Computed values

C16 NiZr2 in I4/mcm, tetragonal by LAK -> unit-cell edge length a 6.571 Å, lattice parameter c 5.395 Å [observed: a = 6.49, c = 5.27 Å (CuAl2 type)]
wurtzite CdS in P6_3mc, hexagonal by B3LYP -> aggregate shear modulus 19.3 GPa, aggregate Young's modulus 51.6 GPa, Poisson's ratio of a randomly oriented polycrystal 0.339, elastic stiffness constant C11 80.7 GPa, elastic stiffness constant C12 43.3 GPa, elastic stiffness constant C13 35.6 GPa [observed: shear modulus 15 GPa (hexagonal, 293 K, polycrystal average from single-crystal data), Young's modulus 41 GPa (polycrystal, 298 K), Poisson's ratio 0.38 (hexagonal, polycrystal, 293 K), C11 84.31 GPa (hexagonal, single crystal, 298 K), C12 52.08 GPa (wurtzite, single crystal, 300 K, adiabatic), C13 46.38 GPa (quoted from Bolef et al.)]
N6Sr in Fddd, orthorhombic by HSEsol -> formation energy per atom -0.18 eV per atom [observed: formation enthalpy 8.8 kJ/mol (298 K)]
gillespite (BaFeO10Si4) by PBE+D3 (remark: D3 may have made this false) -> spin moment per Fe atom 3.31 Bohr magnetons
hexagonal B2Ta by PBE+D3 -> sound velocity, longitudinal 6.96 km/s, vT 4.13 km/s, Debye temperature TD 653 K [observed: Debye temperature 452 K (calorimetric, low-temperature heat capacity)]
Rh2VSn intermetallic in I4/mmm, tetragonal by PBE+D3 -> formation energy per atom -0.44 eV per atom
malayaite (CaO5SiSn) by optB86b-vdW -> unit-cell edge length a 6.695 Å, unit-cell edge length b 8.955 Å, lattice parameter c 7.165 Å, unit cell parameter beta 113.30 deg [observed: a = 6.668 Å (X-ray diffraction, on the paper's own axes)]
half-Heusler CdLiP by PBEsol -> formation energy per atom -0.48 eV per atom
2H-WSe2 in P63/mmc by PBE+D3 -> formation energy per atom -0.56 eV per atom [observed: formation enthalpy -185.3 kJ/mol (298 K)]
marcasite-type RuP2 in Pnnm by r²SCAN+D3 -> unit-cell edge length a 5.099 Å, unit-cell edge length b 5.879 Å, lattice parameter c 2.878 Å [observed: a = 5.117, b = 5.891, c = 2.871 Å (diffraction, on the paper's own axes)]
Ti2GaN in P63/mmc by AM05 -> aggregate shear modulus 119 GPa, aggregate Young's modulus 291 GPa, Poisson's ratio of a randomly oriented polycrystal 0.218, elastic stiffness constant C11 326 GPa, elastic stiffness constant C12 86.7 GPa, elastic stiffness constant C13 105 GPa
Ba3NiTa2O9 in P-3m1 by PBE+D3 -> formation energy per atom -2.79 eV per atom
antifluorite K2Se in Fm-3m, cubic by PBE0 -> calculated band gap 3.66 eV
ClFeO in Pmmn, orthorhombic by rev-vdW-DF2, Reuss's bound, as under hydrostatic pressure -> B0 28 GPa [observed: bulk modulus 45 GPa (ClFeO type, 6 K, XRD equation of state)]
CCr2Ge MAX phase by r²SCANh -> cell volume per atom 12.2 Å³ per atom
trirutile-type NiO6Ta2 by MS2 -> spin moment per Ni atom 1.64 Bohr magnetons [observed: ordered moment 1.93 μB (tri-rutile, for Ni, 2 K, neutron powder diffraction)]
Ta3N5 (tantalum nitride) in Cmcm, orthorhombic by r²SCAN0 (remark: the highest polar mode's) -> zone-center TO phonon frequency 887 cm⁻¹
C14 Cr2Ti by RPBE -> elastic stiffness constant C33 281 GPa, elastic stiffness constant C44 57.5 GPa, elastic stiffness constant C66 85.2 GPa
TiS3 in P21/m, on the r2SCAN+rVV10 structure by G0W0 from PBE -> calculated band gap 1.03 eV [observed: band gap 1.3 eV]
gamma′-AlNi3 in Pm-3m, cubic by r2SCAN -> formation energy per atom -0.42 eV per atom [observed: formation enthalpy -153 kJ/mol (298 K, Knudsen effusion mass spectrometry)]
Rh2TiSn intermetallic in I4/mmm, tetragonal by r²SCAN+rVV10 -> formation energy per atom -0.81 eV per atom
zincblende BeTe by HSE06 -> calculated band gap 2.66 eV [observed: band gap 2.8 eV (zinc blende, 300 K, indirect, optical reflection)]
Magnéli phase O9V5, lattice parameters and atomic positions from r2SCAN+U by PBEsol with its own U and V -> calculated band gap 1.72 eV [observed: band gap 0.2 eV]
hexagonal La2O2S in P-3m1, trigonal by PBEsol -> cell volume per atom 19.2 Å³ per atom [observed: volume 19.70 Å³/atom (diffraction)]
EuVO4 (europium vanadium oxide) in I4_1/amd, tetragonal by PBEsol -> cell volume per atom 13.8 Å³ per atom
Sr2YNbO6 in P21/c by r2SCAN (remark: of the electrons alone, at long wavelengths) -> index of refraction 2.06, birefringence magnitude 0.0103
frohbergite (FeTe2) by HSE06 -> formation energy per atom -0.02 eV per atom [observed: formation enthalpy -17.2 kcal/mol (298 K)]
BaCoF4 in Cmc21 by BLYP -> cell volume per atom 16.1 Å³ per atom [observed: volume 15.02 Å³/atom (diffraction)]
omega-B2W by HSEsol -> aggregate shear modulus 259 GPa, aggregate Young's modulus 626 GPa, Poisson's ratio of a randomly oriented polycrystal 0.209, elastic stiffness constant C11 662 GPa, elastic stiffness constant C12 157 GPa, elastic stiffness constant C13 202 GPa
zincblende AlAs by MACE-MPA-0 (a learned potential that was trained on PBE), at its own relaxed structure and not DFT's -> cell volume per atom 23.4 Å³ per atom [observed: volume 22.67 Å³/atom (diffraction)]
fcc Pd by LDA -> unit-cell edge length a 3.839 Å [observed: a = 3.89 Å (fcc)]
MnPS3 in C2/m, monoclinic by BEEF-vdW (remark: in its own antiferromagnetic order) -> magnetization M 0.00 Bohr magnetons per atom